Calculated properties

[HSE03] Ta2PdSi2 (Immm): volume = 15 Å³/atom
[mBEEF] rhombohedral LaPt2Al (R-3m, No. 166): volume = 20 Å³/atom
[PET-OMat-S (machine-learned potential)] orthorhombic Cd3Y6Al2In (Immm, No. 71): volume = 25 Å³/atom
[LDA] tetragonal VNb (P4/nmm, No. 129): volume = 15 Å³/atom
[GFN1-xTB (tight binding)] rhombohedral GeBi2Te4 (R-3m, No. 166), -1% uniaxial strain along [0001]: volume = 28 Å³/atom; vs expt.: unstrained GeBi2Te4 (R-3m): volume 29.61 Å³/atom (diffraction)
[r2SCAN+D3(BJ)] monoclinic Ti2V3C4 (C2/m, No. 12), at 12 GPa: volume = 10 Å³/atom
[PBEsol] triclinic Cd2Zn4SeS5 (P1, No. 1), +2% uniaxial strain along [001]: volume = 22 Å³/atom
[rigid-ion Morse (force field)] cubic MgZn3O4 (P-43m, No. 215), -3% uniaxial strain along [001]: volume = 12 Å³/atom
[MS0] monoclinic MgSc2HfN4 (P2/m, No. 10): volume = 11 Å³/atom
[rigid-ion Morse (force field)] high-temperature hexagonal barium aluminate: volume = 15 Å³/atom; vs expt.: volume 14.82 Å³/atom (diffraction)
[r2SCAN] cubic LiYNiSi (F-43m, No. 216): volume = 15 Å³/atom
[TM] B1 cadmium sulfide: volume = 20 Å³/atom; vs expt.: CdS (F-43m): volume 24.81 Å³/atom (diffraction)
[HSE06] Mg2CdSc6Hg3 (Cmmm): volume = 22 Å³/atom
[SevenNet-l3i5 (machine-learned potential)] monoclinic ScCuO2 (C2/m, No. 12): volume = 13 Å³/atom; vs expt.: ScCuO2 (P63/mmc): volume 12.79 Å³/atom (250 K, diffraction)
[r2SCAN+SOC] cubic PtAg3 (Pm-3m, No. 221), -1% biaxial strain in the (111) plane: volume = 16 Å³/atom
[LDA] monoclinic Hg4Si3GeSe4 (Cm, No. 8): volume = 22 Å³/atom